formula  space group  case  theory  remark  highest zone-center phonon [cm⁻¹]  lab value
B2 AgLi  -  -  DFT-PBE  without LO-TO splitting  312  -
P2PbSi  R3m  at 2 gigapascals  PET-OMAD-S+D3(BJ) (machine-learned potential)  without LO-TO splitting  530  -
Cd2Cl6Zn  -  ultrathin sheet, strained +3.6% along both in-plane axes  WC  without LO-TO splitting  244  -
Cu2ScGaO4  P-3m1  -  MACE-MPA-0 (machine-learned potential)  without LO-TO splitting  680  -
Au2NiAg  F-43m  -  PET-OMat-S (machine-learned potential)  without LO-TO splitting  161  -
O3SiZn  R32  -  MACE-MPA-0 (machine-learned potential)  without LO-TO splitting  784  -
GeSSe  -  ultrathin sheet, lattice parameters set to SnSSe values  revPBE  without LO-TO splitting  306  -
hexagonal Si2W  -  -  DFT (r2SCAN)  without LO-TO splitting  420  Si2W (I4/mmm): highest zone-centre phonon 450 cm⁻¹ (film, Raman scattering)
PPt2  Fm-3m  -  DFT (r2SCAN)  without LO-TO splitting  232  -
C4GeSi5  Cm  -  PET-OMAD-S (machine-learned potential)  without LO-TO splitting  806  -
BiCrO3  R32  -3% uniaxial strain along [0001]  DFT-PBEsol  without LO-TO splitting  612  -
CEuO3  R3m  lattice parameters set to BaCO3 values  DFT-PBE  without LO-TO splitting  1341  -